First-principles data

formula & symmetry & system & method & result & observed \\
\hline
rocksalt tantalum(IV) carbide & - & - & PBEsol & electronic density of states near the Fermi level (within about 0.2 eV) 0.314 states/eV per atom; mean Fermi speed 9.615 10⁵ m/s; direction-averaged Drude plasma frequency 8.279 eV; direction-averaged ρλ 6.975 10⁻¹⁶ Ω m² & plasma energy = 7.9 eV (fit to optical phase data) \\
RuCo2PdSi8 & #123 & - & PBE & calculated bandgap 0.0 eV & - \\
TiIn3O6 & #146 & - & LDA & electronic density of states near the Fermi level (within about 0.2 eV) 0.334 states/eV per atom; spin polarization ratio near the Fermi energy 38.64 %; max. atomic spin moment m_s 0.382 Bohr magnetons & - \\
MgCdZnO3 & P3m1 & +1% biaxial strain in the (0001) plane, other dimensions held & HSE06 & calculated bandgap 1.4 eV & - \\
GaIn2As3 & #156 & - & LDA & average volume per atom 26 Å³ per atom & - \\
Al6O & #166 & - & r2SCAN & average volume per atom 21 Å³ per atom & - \\
normal spinel dizinc stannate & - & - & PBE & conduction-band effective mass 0.16 m_0 & electron mass = 0.23 m_e \\
ordered Si0.125Ge0.875 & #156 & - & PBEsol & C44 42.19 GPa & - \\
CaCu2O4 & #88 & biaxially strained by -1.5% in the (001) plane & PBEsol & average volume per atom 11 Å³ per atom & - \\
ordered Sn0.5Ge0.5 & #194 & - & PBEsol & mean Fermi speed 9.235 10⁵ m/s; energy relative to the P3m1 phase 75.59 meV per atom & - \\
TiTaCSi & #160 & - & r2SCAN & electronic density of states near the Fermi level (within about 0.2 eV) 0.569 states/eV per atom; mean Fermi speed 4.565 10⁵ m/s & - \\
K4CdP2 & #166 & +1.6% uniaxial deformation along [11-20], cell otherwise fixed & r2SCAN & calculated direct band gap 1.220 eV & - \\